Calculated properties

Q: What does r2SCAN+U give for tetragonal FeB2O4 in No. 82?
A: The largest atomic moment is 3.44 μB, the magnetisation is 0.00 T and the lead of parallel spins over the best other order is -14 meV per magnetic atom.

Q: What does r2SCANh give for orthorhombic NaBi3O4Cl2 in No. 38?
A: The calculated band gap is 3.61 eV.
In experiments on NaBi3O4Cl2 (alloy, I4/mmm), the band gap is 3.04 eV (UV-vis diffuse reflectance).